Relaxed structures from a DFT study of Br on As's site in InAs (F-43m)

They can include metastable forms and reference structures, such as a clean host or a free molecule. Learned potentials proposed many of the starting structures, and made any amorphous part.

A periodic cell (As26BrIn27, charge +2), relaxed in r2SCAN+rVV10 with forces of up to 0.13 eV/Å left:
54
Lattice="9.1235 0 -9.1235 0 9.1235 -9.1235 9.1235 9.1235 0" pbc="T T T"
Br 10.643 10.591 -16.742
As 13.713 13.7 -16.669
As 16.713 16.707 -16.69
As 10.607 7.583 -13.672
As 7.592 10.607 -13.677
As 13.714 10.7 -13.66
As 10.709 13.705 -13.661
As 16.73 13.708 -13.678
As 13.697 16.742 -13.675
In 6.087 6.1 -12.161
In 9.142 9.141 -12.132
In 12.166 12.16 -12.108
As 10.591 4.578 -10.669
As 7.596 7.617 -10.651
As 4.57 10.608 -10.656
As 16.703 10.691 -10.669
As 10.682 16.703 -10.663
As 13.683 7.598 -10.645
As 10.647 10.642 -10.622
As 7.598 13.68 -10.648
As 13.692 13.708 -10.643
In 9.129 6.133 -9.123
In 6.115 9.143 -9.109
In 12.166 9.114 -9.128
In 9.114 12.168 -9.133
In 15.159 12.154 -9.117
In 12.146 15.172 -9.103
As 7.579 4.58 -7.663
As 4.575 7.583 -7.644
As 10.645 7.614 -7.603
As 7.624 10.642 -7.602
As 13.658 10.64 -7.609
As 10.64 13.652 -7.606
In 3.048 3.046 -6.077
In 6.081 6.081 -6.076
In 12.173 6.137 -6.083
In 9.122 9.116 -6.082
In 15.175 9.144 -6.1
In 6.142 12.162 -6.083
In 9.145 15.174 -6.1
In 8.943 3.254 -5.896
In 3.227 8.96 -5.897
As 4.563 4.555 -4.563
As 7.605 7.595 -4.569
As 10.64 10.64 -4.589
In 12.149 9.144 -3.073
In 9.133 12.155 -3.087
In 6.082 3.044 -3.04
In 3.055 6.08 -3.042
In 9.113 6.079 -3.043
In 6.087 9.102 -3.043
In 3.219 3.239 -0.172
In 8.953 8.961 -0.177
In 6.083 6.083 -0.01

A periodic cell (As26BrIn27), relaxed in r2SCAN+rVV10:
54
Lattice="9.1235 0 -9.1235 0 9.1235 -9.1235 9.1235 9.1235 0" pbc="T T T"
As 13.679 13.742 -16.648
As 16.704 16.768 -16.645
In 9.432 11.724 -15.507
In 6.075 9.208 -15.095
As 10.508 13.611 -13.805
As 10.565 7.654 -13.66
As 13.673 10.716 -13.661
As 7.634 10.766 -13.702
As 16.719 13.717 -13.666
As 13.664 16.734 -13.667
In 12.078 12.275 -12.19
In 6.058 6.109 -12.131
In 12.115 6.142 -12.149
In 9.028 9.213 -12.138
In 15.186 9.158 -12.144
As 10.608 16.585 -10.751
As 4.59 10.628 -10.693
As 10.635 10.678 -10.65
As 10.566 4.616 -10.636
As 7.586 7.616 -10.615
As 13.661 7.637 -10.621
As 16.706 10.707 -10.627
As 7.541 13.706 -10.613
As 13.691 13.666 -10.634
In 15.194 6.141 -9.079
In 6.063 9.126 -9.093
In 12.162 9.195 -9.106
In 9.099 12.183 -9.139
In 12.155 15.188 -9.129
In 6.126 3.144 -9.022
In 9.053 6.107 -9.032
Br 2.218 9.97 -8.319
As 4.637 7.487 -7.592
As 10.648 7.641 -7.605
As 7.599 10.648 -7.601
As 13.705 10.674 -7.58
As 10.634 13.671 -7.602
As 7.733 4.492 -7.454
In 3.05 3.055 -6.066
In 0.017 6.073 -6.09
In 9.106 9.118 -6.075
In 6.111 12.174 -6.082
In 6.133 5.996 -6.047
In 12.075 6.107 -6.007
In 3.258 8.919 -5.904
As 10.635 10.642 -4.568
As 4.513 4.591 -4.517
As 7.564 7.625 -4.548
In 6.079 3.052 -3.062
In 9.055 5.985 -3.124
In 9.13 12.163 -3.062
In 12.122 9.111 -3.03
In 3.27 3.297 -0.226
In 8.947 8.897 -0.225

A periodic cell (As26BrIn27, charge -2), relaxed in r2SCAN+rVV10:
54
Lattice="9.1235 0 -9.1235 0 9.1235 -9.1235 9.1235 9.1235 0" pbc="T T T"
As 13.713 13.71 -16.708
As 16.681 16.729 -16.669
In 9.432 11.314 -15.51
In 12.027 15.098 -15.165
In 18.197 15.194 -15.178
In 15.091 18.152 -15.118
In 11.763 9.6 -14.964
As 10.448 13.481 -13.828
As 7.628 10.52 -13.727
As 16.681 13.684 -13.66
As 10.569 7.59 -13.647
As 13.719 10.69 -13.589
As 13.546 16.63 -13.632
In 12.12 12.266 -12.176
In 9.248 15.212 -12.168
In 9.021 9.032 -12.064
In 2.968 9.106 -12.072
In 15.135 15.179 -12.106
As 4.839 10.633 -10.915
As 10.619 4.575 -10.699
As 10.62 10.628 -10.67
As 16.63 10.687 -10.685
As 7.642 13.718 -10.656
As 13.676 7.586 -10.648
As 7.541 7.503 -10.52
As 13.572 13.752 -10.543
As 10.439 16.878 -10.515
In 6.086 3.142 -9.098
In 2.994 6.291 -9.052
In 12.16 9.143 -9.132
In 9.141 12.175 -9.126
In 6.126 15.24 -9.114
In 9.087 5.975 -9.013
In 5.999 9.096 -9.041
In 8.927 0.481 -8.734
Br 2.673 10.142 -8.657
As 10.64 7.59 -7.613
As 7.613 10.634 -7.612
As 13.701 10.629 -7.598
As 10.634 13.72 -7.592
As 7.756 4.348 -7.438
As 4.469 7.734 -7.374
In 6.119 6.058 -6.191
In 9.101 9.092 -6.062
In 6.085 12.13 -6.077
In 12.168 12.168 -6.102
As 4.581 4.577 -4.603
As 7.608 7.539 -4.557
As 10.651 10.63 -4.575
In 6.294 3.12 -3.24
In 3.037 6.108 -3.1
In 6.103 9.082 -3.058
In 9.098 12.125 -3.068
In 3.501 3.351 -0.469

A periodic cell (As26BrIn27, charge -4), relaxed in r2SCAN+rVV10:
54
Lattice="9.1235 0 -9.1235 0 9.1235 -9.1235 9.1235 9.1235 0" pbc="T T T"
As 13.593 13.641 -16.713
As 16.703 16.74 -16.712
In 9.541 11.373 -15.598
In 15.131 12.155 -15.19
In 12.006 15.054 -15.165
In 9.061 6.111 -15.142
In 11.766 9.535 -15.141
In 15.133 18.148 -15.13
As 7.72 10.529 -13.808
As 10.402 13.49 -13.806
As 16.671 13.665 -13.664
As 13.549 16.603 -13.682
As 10.642 7.567 -13.619
As 13.654 10.647 -13.622
In 15.184 9.116 -12.159
In 12.093 12.239 -12.193
In 9.039 9.016 -12.1
In 18.189 12.158 -12.115
In 9.232 15.215 -12.105
In 15.128 15.17 -12.114
In 12.116 18.2 -12.101
In 12.084 6.029 -12.042
As 4.974 10.471 -11.042
As 13.634 7.633 -10.603
As 10.578 10.639 -10.646
As 16.642 10.642 -10.628
As 7.577 13.75 -10.635
As 10.582 4.465 -10.519
As 7.565 7.479 -10.533
As 13.568 13.72 -10.547
As 10.468 16.907 -10.496
In 6.092 3.114 -9.069
In 2.981 6.264 -9.052
In 6.01 9.059 -9.062
In 12.111 9.161 -9.088
In 9.085 12.2 -9.121
In 9.034 5.93 -8.988
In 15.136 6.105 -9.031
Br 2.864 10.418 -8.774
In 9.116 0.461 -8.742
As 10.586 7.578 -7.581
As 7.57 10.639 -7.591
As 13.67 10.634 -7.555
As 10.607 13.717 -7.565
As 7.704 4.357 -7.37
As 4.439 7.746 -7.401
In 6.031 6.054 -6.165
In 3.035 3.065 -6.045
In 9.063 9.098 -6.028
As 4.554 4.596 -4.524
As 7.563 7.537 -4.522
As 10.616 10.64 -4.534
In 6.355 3.102 -3.296
In 3.968 3.634 -0.946

A periodic cell (As26BrIn27, charge -4, atomic moments summing to 1.1 μB), relaxed in r2SCAN+rVV10 with forces of up to 0.11 eV/Å left:
54
Lattice="9.1235 0 -9.1235 0 9.1235 -9.1235 9.1235 9.1235 0" pbc="T T T"
In 15.159 15.197 -18.142
As 13.604 13.643 -16.681
As 16.689 16.722 -16.7
In 9.604 11.445 -15.67
In 15.138 12.143 -15.17
In 9.059 6.103 -15.14
In 11.725 9.516 -15.132
In 12.009 15.086 -15.149
In 15.149 18.167 -15.125
As 7.773 10.563 -13.858
As 10.405 13.505 -13.807
As 16.669 13.666 -13.652
As 13.558 16.632 -13.672
As 10.624 7.548 -13.602
As 13.635 10.631 -13.625
In 12.091 12.241 -12.2
In 12.067 6.012 -12.063
In 9.03 9.028 -12.115
In 2.993 9.095 -12.09
In 15.169 9.117 -12.144
In 18.183 12.148 -12.11
In 9.239 15.233 -12.118
In 15.124 15.18 -12.112
As 5.005 10.475 -11.068
As 10.591 10.631 -10.652
As 13.642 7.582 -10.603
As 16.642 10.63 -10.612
As 7.597 13.739 -10.64
As 13.568 13.716 -10.554
As 10.569 4.475 -10.522
As 7.559 7.497 -10.538
As 10.473 16.906 -10.495
In 6.091 3.119 -9.073
In 2.983 6.257 -9.06
In 6.004 9.073 -9.066
In 12.124 9.139 -9.099
In 9.099 12.189 -9.123
In 9.022 5.957 -8.985
Br 2.837 10.398 -8.782
In 9.102 0.442 -8.71
As 10.586 7.59 -7.578
As 7.57 10.643 -7.591
As 13.674 10.63 -7.568
As 10.609 13.717 -7.569
As 7.69 4.378 -7.377
As 4.43 7.751 -7.414
In 6.041 6.084 -6.168
In 3.039 3.062 -6.056
In 9.063 9.108 -6.025
As 4.559 4.593 -4.539
As 7.562 7.554 -4.517
As 10.62 10.648 -4.532
In 6.378 3.1 -3.323
In 3.865 3.514 -0.827

A periodic cell (As26BrIn27, charge -3, atomic moments summing to 0.5 μB), relaxed in r2SCAN+rVV10 with forces of up to 0.10 eV/Å left:
54
Lattice="9.1235 0 -9.1235 0 9.1235 -9.1235 9.1235 9.1235 0" pbc="T T T"
In 15.219 15.233 -18.218
As 13.694 13.684 -16.714
As 16.656 16.71 -16.66
In 9.523 11.347 -15.609
In 12.02 15.076 -15.175
In 18.181 15.2 -15.15
In 15.104 18.163 -15.103
In 11.726 9.538 -15.032
As 10.423 13.474 -13.854
As 7.703 10.54 -13.792
As 10.575 7.564 -13.609
As 13.67 10.656 -13.609
As 16.67 13.659 -13.647
As 13.541 16.619 -13.642
In 12.142 6.096 -12.167
In 12.106 12.265 -12.199
In 9.27 15.208 -12.157
In 9.014 9.033 -12.074
In 15.128 15.17 -12.1
In 12.087 18.218 -12.071
As 4.902 10.611 -10.991
As 10.618 4.55 -10.656
As 10.606 10.639 -10.664
As 7.629 13.736 -10.652
As 13.673 7.608 -10.632
As 16.64 10.661 -10.635
As 7.548 7.494 -10.515
As 13.56 13.737 -10.54
As 10.426 16.895 -10.498
In 6.101 3.15 -9.08
In 2.981 6.292 -9.054
In 5.992 9.094 -9.053
In 12.157 9.168 -9.12
In 9.125 12.19 -9.121
In 9.085 5.962 -8.99
In 8.987 0.421 -8.705
Br 2.726 10.243 -8.728
As 10.639 7.598 -7.605
As 7.604 10.631 -7.606
As 13.697 10.647 -7.574
As 10.623 13.727 -7.576
As 7.757 4.363 -7.399
As 4.432 7.766 -7.382
In 6.078 6.078 -6.213
In 3.045 3.066 -6.072
In 6.056 12.111 -6.062
In 9.085 9.082 -6.045
As 4.579 4.603 -4.573
As 10.639 10.632 -4.564
As 7.588 7.532 -4.541
In 6.353 3.129 -3.294
In 6.097 9.109 -3.056
In 9.085 12.113 -3.028
In 3.604 3.374 -0.57

A periodic cell (As26BrIn27, charge -1, atomic moments summing to 0.5 μB), relaxed in r2SCAN+rVV10:
54
Lattice="9.1235 0 -9.1235 0 9.1235 -9.1235 9.1235 9.1235 0" pbc="T T T"
As 13.74 13.744 -16.711
As 16.674 16.731 -16.604
In 9.406 11.375 -15.475
In 18.22 15.162 -15.174
In 15.079 18.198 -15.082
In 11.891 9.401 -15.023
As 10.466 13.485 -13.847
As 7.607 10.563 -13.691
As 16.687 13.672 -13.651
As 10.527 7.606 -13.63
As 13.699 10.707 -13.631
As 13.552 16.635 -13.627
In 12.174 6.153 -12.22
In 12.113 12.264 -12.182
In 9.2 15.171 -12.206
In 15.148 15.184 -12.113
In 12.083 18.223 -12.087
In 8.996 9.071 -12.039
As 4.78 10.636 -10.876
As 10.624 4.617 -10.704
As 10.626 10.639 -10.667
As 16.669 10.707 -10.651
As 13.688 7.625 -10.646
As 7.63 13.715 -10.648
As 13.598 13.728 -10.565
As 10.459 16.8 -10.56
As 7.533 7.511 -10.513
In 6.091 3.142 -9.074
In 2.999 6.234 -9.076
In 15.267 6.155 -9.129
In 12.158 9.159 -9.122
In 9.137 12.172 -9.13
In 9.095 5.995 -9.01
In 5.999 9.108 -9.048
In 8.956 0.268 -8.853
Br 2.559 10.165 -8.633
As 10.646 7.6 -7.609
As 7.614 10.632 -7.617
As 13.699 10.639 -7.59
As 10.637 13.703 -7.595
As 7.767 4.359 -7.437
As 4.479 7.684 -7.42
In 6.125 6.045 -6.157
In 12.045 5.99 -6.053
In 9.109 9.101 -6.07
In 6.099 12.142 -6.098
In 12.166 12.167 -6.092
As 4.56 4.591 -4.593
As 7.604 7.564 -4.563
As 10.649 10.631 -4.573
In 6.235 3.126 -3.197
In 6.105 9.12 -3.058
In 9.128 12.139 -3.057
In 3.486 3.387 -0.449

A periodic cell (As26BrIn27, charge +1, atomic moments summing to 0.6 μB), relaxed in r2SCAN+rVV10 with forces of up to 0.14 eV/Å left:
54
Lattice="9.1235 0 -9.1235 0 9.1235 -9.1235 9.1235 9.1235 0" pbc="T T T"
Br 10.635 10.588 -16.737
As 13.705 13.71 -16.69
As 16.708 16.707 -16.688
As 10.613 7.589 -13.668
As 7.599 10.626 -13.678
As 13.711 10.688 -13.663
As 10.685 13.71 -13.669
As 16.729 13.694 -13.677
As 13.694 16.737 -13.678
In 6.089 6.097 -12.159
In 6.082 12.156 -12.166
In 9.13 9.142 -12.144
In 12.159 12.168 -12.129
As 10.612 4.583 -10.658
As 4.571 10.627 -10.65
As 16.703 10.681 -10.668
As 7.596 13.682 -10.654
As 10.681 16.704 -10.667
As 7.603 7.613 -10.648
As 13.681 7.594 -10.648
As 10.646 10.644 -10.63
As 13.693 13.694 -10.646
In 9.126 6.12 -9.122
In 6.105 9.142 -9.121
In 12.17 9.117 -9.13
In 9.114 12.173 -9.134
In 15.177 12.163 -9.109
In 12.156 15.178 -9.109
As 7.589 4.583 -7.639
As 4.578 7.59 -7.64
As 10.645 7.615 -7.605
As 7.616 10.644 -7.603
As 13.664 10.642 -7.605
As 10.643 13.658 -7.605
In 6.062 0.025 -6.084
In 3.054 3.054 -6.069
In 6.073 6.082 -6.086
In 12.17 6.127 -6.081
In 9.12 9.12 -6.081
In 6.121 12.172 -6.088
In 9.142 15.18 -6.09
In 8.995 3.195 -5.951
In 3.192 8.984 -5.934
As 4.571 4.56 -4.557
As 7.601 7.593 -4.572
As 10.643 10.641 -4.582
In 3.04 0.023 -3.062
In 3.045 6.078 -3.05
In 9.141 12.163 -3.068
In 9.116 6.084 -3.039
In 6.085 9.104 -3.044
In 8.974 8.973 -0.152
In 3.172 3.192 -0.126
In 6.091 6.087 -0.008

A periodic cell (As63BrIn64, charge +2), relaxed in r2SCAN+rVV10:
128
Lattice="-12.1647 0 12.1647 0 12.1647 12.1647 -12.1647 12.1647 0" pbc="T T T"
In -6.098 3.052 3.049
In -9.116 6.069 3.05
In -3.064 6.107 3.049
In -6.063 9.107 3.052
In -8.92 11.969 3.245
In -0.213 3.264 3.255
As -4.563 4.563 4.56
As -7.604 7.602 4.561
As -10.683 10.623 4.589
As -13.71 13.649 4.588
In -9.117 3.052 6.067
In -3.061 3.054 6.103
In -6.08 6.086 6.085
In -0.007 6.108 6.106
In -15.205 9.132 6.084
In -9.113 9.107 6.103
In -3.044 9.121 6.085
In -12.153 12.179 6.131
In -6.06 12.158 6.105
In -9.125 15.206 6.136
As -7.604 4.563 7.601
As -10.661 7.608 7.603
As -4.562 7.603 7.603
As -13.689 10.647 7.607
As -7.603 10.647 7.606
As -16.726 13.674 7.604
As -10.64 13.691 7.636
As -13.683 16.728 7.606
In -6.063 3.054 9.104
In -15.209 6.094 9.121
In -9.115 6.106 9.102
In -3.043 6.085 9.121
In -18.246 9.131 9.125
In -12.163 9.138 9.129
In -6.079 9.121 9.122
In -0.01 9.106 9.105
In -15.198 12.173 9.132
In -9.113 12.16 9.141
In -3.061 12.157 9.104
In -12.171 15.218 9.14
In -6.088 15.21 9.131
In -9.124 18.246 9.134
As -10.688 4.593 10.618
As -13.692 7.617 10.637
As -7.603 7.606 10.646
As -16.721 10.646 10.639
As -4.564 10.646 10.645
As -10.645 10.65 10.648
As -19.742 13.649 10.619
As -13.681 13.687 10.649
As -7.604 13.693 10.647
As -16.724 16.727 10.646
As -10.64 16.727 10.648
As -13.684 19.766 10.645
In -8.914 3.259 11.956
In -0.2 11.97 11.964
In -12.159 6.141 12.17
In -6.06 6.107 12.158
In -15.2 9.138 12.167
In -9.114 9.142 12.157
In -3.06 9.107 12.155
In -18.199 12.178 12.175
In -12.16 12.172 12.169
In -6.098 12.159 12.156
In -15.19 15.217 12.159
In -9.127 15.205 12.169
In -3.092 15.205 12.168
In -12.172 18.235 12.158
In -6.091 18.246 12.166
In -9.131 21.245 12.173
As -13.712 4.594 13.641
As -19.741 10.622 13.646
As -16.727 7.608 13.668
As -10.643 7.638 13.686
As -13.681 10.65 13.684
As -7.605 10.65 13.688
Br -22.808 13.675 13.683
As -16.695 13.691 13.69
As -10.643 13.688 13.686
As -4.593 13.69 13.682
As -13.682 16.727 13.69
As -7.605 16.727 13.682
As -19.74 16.758 13.73
As -10.644 19.74 13.686
As -16.724 19.773 13.704
As -13.711 22.788 13.725
In -9.126 6.141 15.203
In -12.173 9.142 15.215
In -6.086 9.138 15.206
In -15.19 12.16 15.216
In -9.127 12.171 15.202
In -3.089 12.179 15.196
In -18.194 15.207 15.205
In -12.16 15.204 15.202
In -15.196 18.246 15.206
In -12.157 21.246 15.199
As -13.684 7.606 16.725
As -16.723 10.647 16.726
As -10.641 10.65 16.724
As -13.682 13.692 16.725
As -7.606 13.686 16.723
As -16.718 16.742 16.737
As -10.647 16.726 16.724
As -19.757 19.781 16.736
As -13.69 19.77 16.733
As -16.729 22.811 16.732
As -19.739 13.731 16.755
As -22.763 16.759 16.755
In -9.124 9.138 18.243
In -12.174 12.16 18.232
In -6.089 12.172 18.24
In -15.198 15.21 18.242
In -12.163 18.246 18.239
In -18.241 18.259 18.253
As -10.647 13.69 19.737
As -13.684 10.646 19.765
As -16.725 13.706 19.769
As -19.757 16.742 19.775
As -13.693 16.742 19.762
As -22.79 19.773 19.769
As -16.725 19.781 19.769
As -19.761 22.81 19.764
In -9.133 12.177 21.24
In -12.162 15.206 21.237
As -13.712 13.731 22.782
As -16.731 16.742 22.801
As -19.761 19.77 22.803
As -22.769 22.787 22.782

A periodic cell (As26BrIn27, charge +2), relaxed in HSE06:
54
Lattice="9.1235 0 -9.1235 0 9.1235 -9.1235 9.1235 9.1235 0" pbc="T T T"
Br 10.642 10.593 -16.741
As 13.712 13.707 -16.675
As 16.711 16.707 -16.693
As 10.613 7.584 -13.671
As 7.589 10.612 -13.672
As 13.714 10.692 -13.659
As 10.698 13.706 -13.659
As 16.726 13.705 -13.68
As 13.696 16.739 -13.679
In 6.086 6.099 -12.162
In 9.14 9.14 -12.135
In 12.165 12.16 -12.116
As 10.597 4.58 -10.668
As 4.574 10.609 -10.66
As 16.704 10.687 -10.67
As 10.678 16.707 -10.662
As 7.601 7.617 -10.649
As 13.681 7.599 -10.641
As 10.648 10.644 -10.628
As 7.604 13.678 -10.647
As 13.692 13.704 -10.646
In 9.128 6.128 -9.122
In 6.113 9.139 -9.11
In 12.165 9.119 -9.125
In 9.12 12.165 -9.128
In 15.164 12.156 -9.119
In 12.149 15.174 -9.109
As 7.58 4.579 -7.654
As 4.575 7.583 -7.639
As 10.646 7.611 -7.604
As 7.62 10.643 -7.6
As 13.668 10.643 -7.608
As 10.643 13.663 -7.605
In 3.044 3.041 -6.08
In 6.081 6.081 -6.074
In 12.168 6.131 -6.082
In 9.125 9.118 -6.084
In 15.178 9.141 -6.098
In 6.132 12.162 -6.084
In 9.141 15.176 -6.097
In 8.926 3.263 -5.879
In 3.237 8.947 -5.888
As 4.561 4.555 -4.567
As 7.607 7.598 -4.57
As 10.64 10.642 -4.58
In 12.152 9.137 -3.074
In 9.13 12.159 -3.084
In 6.081 3.049 -3.042
In 3.056 6.079 -3.043
In 9.112 6.082 -3.041
In 6.086 9.099 -3.041
In 3.239 3.254 -0.192
In 8.939 8.947 -0.188
In 6.086 6.082 -0.014

A periodic cell (As26BrIn27, charge +1, net moment 1 μB), relaxed in HSE06:
54
Lattice="9.1235 0 -9.1235 0 9.1235 -9.1235 9.1235 9.1235 0" pbc="T T T"
Br 10.635 10.57 -16.738
As 13.704 13.711 -16.697
As 16.707 16.708 -16.693
As 10.617 7.59 -13.667
As 7.595 10.632 -13.671
As 13.707 10.684 -13.665
As 10.675 13.71 -13.67
As 16.727 13.692 -13.679
As 13.692 16.736 -13.68
In 6.088 6.096 -12.161
In 9.127 9.141 -12.145
In 12.157 12.17 -12.137
As 10.621 4.585 -10.658
As 4.576 10.632 -10.655
As 16.706 10.677 -10.666
As 10.676 16.707 -10.666
As 7.604 7.613 -10.645
As 13.684 7.6 -10.646
As 10.647 10.646 -10.635
As 7.601 13.684 -10.649
As 13.693 13.692 -10.646
In 9.127 6.115 -9.123
In 6.104 9.142 -9.124
In 12.169 9.123 -9.127
In 9.119 12.17 -9.129
In 15.185 12.167 -9.111
In 12.159 15.182 -9.114
As 7.591 4.585 -7.631
As 4.58 7.59 -7.636
As 10.646 7.614 -7.604
As 7.613 10.646 -7.603
As 13.678 10.643 -7.605
As 10.644 13.671 -7.604
In 6.066 0.021 -6.08
In 3.047 3.045 -6.077
In 6.074 6.083 -6.082
In 12.168 6.12 -6.082
In 9.123 9.124 -6.082
In 6.112 12.172 -6.091
In 9.137 15.183 -6.087
In 8.988 3.19 -5.945
In 3.202 8.968 -5.925
As 4.563 4.56 -4.563
As 7.603 7.6 -4.569
As 10.643 10.643 -4.571
In 3.044 0.019 -3.059
In 9.139 12.168 -3.062
In 6.081 3.04 -3.044
In 3.046 6.081 -3.049
In 9.116 6.084 -3.04
In 6.083 9.11 -3.044
In 8.96 8.956 -0.165
In 3.18 3.188 -0.135
In 6.088 6.085 -0.009

A periodic cell (As26BrIn27), relaxed in HSE06:
54
Lattice="9.1235 0 -9.1235 0 9.1235 -9.1235 9.1235 9.1235 0" pbc="T T T"
As 13.677 13.743 -16.653
As 16.7 16.766 -16.648
In 9.435 11.728 -15.51
In 6.078 9.213 -15.101
As 10.505 13.608 -13.803
As 10.569 7.649 -13.657
As 13.671 10.715 -13.656
As 7.639 10.769 -13.709
As 16.716 13.714 -13.667
As 13.67 16.732 -13.678
In 12.121 6.136 -12.152
In 12.074 12.271 -12.193
In 6.058 6.108 -12.131
In 9.031 9.216 -12.146
In 15.19 9.156 -12.148
As 4.585 10.628 -10.684
As 10.61 16.607 -10.732
As 10.571 4.619 -10.633
As 7.598 7.614 -10.62
As 13.662 7.638 -10.622
As 10.633 10.677 -10.649
As 16.7 10.707 -10.627
As 7.547 13.707 -10.624
As 13.691 13.658 -10.637
In 15.196 6.135 -9.084
In 6.068 9.122 -9.097
In 12.155 9.188 -9.102
In 9.099 12.186 -9.14
In 12.157 15.187 -9.13
In 6.126 3.143 -9.021
In 9.05 6.098 -9.027
Br 2.208 9.978 -8.309
As 4.621 7.504 -7.59
As 10.643 7.633 -7.599
As 7.601 10.649 -7.603
As 13.701 10.676 -7.583
As 10.636 13.674 -7.6
As 7.729 4.489 -7.451
In 3.051 3.058 -6.064
In 6.131 6.002 -6.063
In 0.013 6.074 -6.088
In 9.104 9.116 -6.071
In 6.106 12.172 -6.084
In 12.073 6.098 -6.005
In 3.244 8.931 -5.905
As 10.636 10.643 -4.567
As 4.527 4.592 -4.522
As 7.568 7.614 -4.547
In 6.081 3.043 -3.062
In 9.076 5.992 -3.117
In 9.131 12.165 -3.058
In 12.127 9.109 -3.035
In 3.258 3.286 -0.217
In 8.947 8.914 -0.21

A periodic cell (As26BrIn27, charge -2), relaxed in HSE06:
54
Lattice="9.1235 0 -9.1235 0 9.1235 -9.1235 9.1235 9.1235 0" pbc="T T T"
As 13.71 13.716 -16.713
As 16.684 16.72 -16.674
In 9.417 11.325 -15.5
In 12.031 15.096 -15.155
In 18.197 15.189 -15.176
In 15.105 18.157 -15.127
In 11.748 9.616 -14.953
As 10.443 13.487 -13.826
As 10.578 7.585 -13.651
As 7.626 10.53 -13.722
As 16.677 13.681 -13.654
As 13.717 10.69 -13.586
As 13.561 16.639 -13.643
In 12.117 12.27 -12.183
In 9.262 15.218 -12.171
In 9.033 9.036 -12.075
In 15.134 15.18 -12.105
In 12.088 18.214 -12.074
As 4.822 10.621 -10.899
As 10.623 4.581 -10.691
As 10.624 10.634 -10.67
As 16.627 10.687 -10.683
As 7.653 13.72 -10.67
As 13.676 7.59 -10.646
As 7.553 7.511 -10.534
As 13.579 13.738 -10.549
As 10.442 16.878 -10.504
In 6.093 3.144 -9.093
In 3.004 6.288 -9.064
In 12.153 9.141 -9.123
In 9.139 12.177 -9.124
In 6.128 15.232 -9.122
In 9.079 5.974 -9.012
In 6 9.081 -9.042
In 8.916 0.486 -8.722
Br 2.664 10.14 -8.649
As 10.638 7.578 -7.606
As 7.608 10.632 -7.613
As 13.7 10.635 -7.596
As 10.639 13.728 -7.6
As 7.756 4.351 -7.433
As 4.456 7.736 -7.38
In 6.119 6.067 -6.212
In 9.102 9.092 -6.064
In 6.081 12.132 -6.077
In 12.163 12.173 -6.1
As 4.593 4.585 -4.615
As 7.613 7.529 -4.564
As 10.651 10.628 -4.572
In 6.277 3.113 -3.228
In 3.043 6.102 -3.099
In 6.108 9.078 -3.065
In 9.099 12.128 -3.061
In 3.49 3.334 -0.455

A periodic cell (As26BrIn27, charge -4, net moment 2 μB), relaxed in HSE06:
54
Lattice="9.1235 0 -9.1235 0 9.1235 -9.1235 9.1235 9.1235 0" pbc="T T T"
In 15.163 15.193 -18.155
As 13.613 13.656 -16.68
As 16.686 16.712 -16.698
In 9.602 11.444 -15.667
In 15.132 12.138 -15.168
In 9.056 6.097 -15.136
In 11.715 9.51 -15.131
In 12.016 15.086 -15.139
In 15.157 18.169 -15.125
As 7.772 10.571 -13.856
As 10.404 13.513 -13.802
As 13.568 16.639 -13.672
As 10.623 7.543 -13.602
As 13.627 10.629 -13.622
As 16.665 13.658 -13.649
In 12.087 12.245 -12.204
In 12.081 6.01 -12.073
In 9.033 9.031 -12.122
In 15.175 9.122 -12.148
In 18.182 12.147 -12.104
In 9.248 15.24 -12.122
In 15.128 15.18 -12.11
In 12.117 18.212 -12.089
As 4.985 10.477 -11.049
As 10.594 10.629 -10.654
As 7.606 13.738 -10.651
As 13.644 7.585 -10.608
As 16.642 10.631 -10.603
As 13.572 13.709 -10.56
As 10.568 4.494 -10.534
As 7.562 7.508 -10.544
As 10.479 16.903 -10.49
In 6.093 3.125 -9.069
In 2.99 6.252 -9.066
In 6.003 9.069 -9.065
In 12.121 9.133 -9.095
In 9.1 12.187 -9.123
In 9.013 5.957 -8.989
Br 2.829 10.412 -8.777
In 9.098 0.432 -8.699
As 10.586 7.578 -7.575
As 7.57 10.641 -7.59
As 13.677 10.63 -7.568
As 10.61 13.722 -7.572
As 7.687 4.384 -7.376
As 4.422 7.752 -7.421
In 6.041 6.091 -6.182
In 3.037 3.062 -6.058
In 9.066 9.105 -6.027
As 4.571 4.592 -4.55
As 7.563 7.55 -4.521
As 10.62 10.648 -4.531
In 6.367 3.089 -3.312
In 3.848 3.513 -0.811

A periodic cell (As26BrIn27, charge -3, net moment 1 μB), relaxed in HSE06:
54
Lattice="9.1235 0 -9.1235 0 9.1235 -9.1235 9.1235 9.1235 0" pbc="T T T"
In 15.224 15.227 -18.227
As 13.695 13.695 -16.713
As 16.654 16.701 -16.662
In 9.525 11.357 -15.61
In 15.171 12.11 -15.183
In 12.023 15.076 -15.161
In 18.178 15.196 -15.147
In 15.116 18.166 -15.108
In 11.715 9.529 -15.032
As 7.708 10.547 -13.794
As 10.417 13.484 -13.846
As 10.576 7.556 -13.606
As 13.662 10.653 -13.607
As 16.665 13.655 -13.642
As 13.554 16.63 -13.646
In 12.15 6.089 -12.171
In 12.103 12.269 -12.205
In 9.281 15.221 -12.159
In 9.022 9.037 -12.082
In 18.206 12.112 -12.145
In 15.126 15.171 -12.099
In 12.089 18.213 -12.073
As 4.883 10.615 -10.973
As 10.62 4.558 -10.656
As 10.612 10.642 -10.666
As 7.641 13.736 -10.666
As 13.674 7.612 -10.634
As 16.639 10.659 -10.625
As 7.552 7.504 -10.527
As 13.566 13.725 -10.544
As 10.438 16.896 -10.491
In 6.107 3.154 -9.075
In 2.987 6.285 -9.062
In 5.993 9.089 -9.055
In 12.149 9.159 -9.113
In 9.124 12.187 -9.122
In 9.074 5.962 -8.993
In 8.989 0.413 -8.693
Br 2.723 10.249 -8.721
As 10.633 7.585 -7.598
As 7.6 10.632 -7.604
As 13.699 10.646 -7.577
As 10.623 13.731 -7.58
As 7.75 4.373 -7.395
As 4.425 7.765 -7.395
In 6.079 6.09 -6.225
In 3.041 3.064 -6.075
In 9.086 9.083 -6.048
As 4.59 4.603 -4.588
As 10.638 10.632 -4.561
As 7.592 7.53 -4.545
In 6.343 3.116 -3.288
In 6.102 9.113 -3.06
In 3.583 3.365 -0.546
